First-principles data

GGA-PBEsol gives ordered Sc<sub>0.5</sub>In<sub>0.5</sub>N (space group Pmn2<sub>1</sub>, #31) a volume of 14.7 Å³/atom.

GGA-PBEsol predicts that HfSiC<sub>2</sub> (space group Pmn2<sub>1</sub>, #31) has a volume of 11.2 Å³/atom.

r²SCAN gives GaZnTiHf (space group I-4m2, #119) a volume of 16.6 Å³/atom.

r²SCAN+D3(BJ) gives MgCdZn2S4 (space group P3m1) a volume of 21.4 Å³/atom.

MS-PBEl predicts that NiCo<sub>2</sub>LaC (space group P4/mmm, #123) has a volume of 12.7 Å³/atom.

HSE06+D3 gives TiP2O6F2 (space group P-3m1) (-1.5% biaxial strain in the (0001) plane) a volume of 12.8 Å³/atom.

GFN1-xTB (tight binding) predicts that ordered Si<sub>0.5</sub>Ge<sub>0.5</sub> (space group P-6m2, #187) (under biaxial strain of -0.5% in the (0001) plane) has a volume of 23.0 Å³/atom.

GGA-PBEsol predicts that AlAu<sub>6</sub>Mo (space group P4/mmm, #123) (remark: not the ground state) has a volume of 16.7 Å³/atom.

r²SCAN+rVV10 gives MoSn<sub>2</sub>SiO<sub>6</sub> (space group R3, #146) a volume of 14.7 Å³/atom.

r²SCAN+SOC predicts that In<sub>2</sub>AlGaN<sub>3</sub>As (space group Pm) has a volume of 15.6 Å³/atom.

GGA-PBEsol predicts that Al<sub>2</sub>AgAu<sub>2</sub>La (space group P-3m1, #164) has a volume of 20.0 Å³/atom.

HSE predicts that CuInCa<sub>2</sub>P<sub>2</sub> (space group P-6m2, #187) has a volume of 21.9 Å³/atom.

r²SCAN gives Pd<sub>3</sub>Ti<sub>2</sub> (space group C2/m, #12) a volume of 15.2 Å³/atom. When Pd3Ti2 (Cmcm) is measured, the volume is 15.33 Å³/atom (diffraction).

sX-LDA predicts that HfSeTe (space group P3m1) (at 1.5 GPa) has a volume of 24.8 Å³/atom.

PET-OMat-S (machine-learned potential) gives Ga<sub>3</sub>NPSb (space group P3m1, #156) a volume of 20.3 Å³/atom.

GGA-PBEsol predicts that CrTi<sub>2</sub> (space group Cmcm, #63) (-2.4% [010] uniaxial strain) has a volume of 14.5 Å³/atom.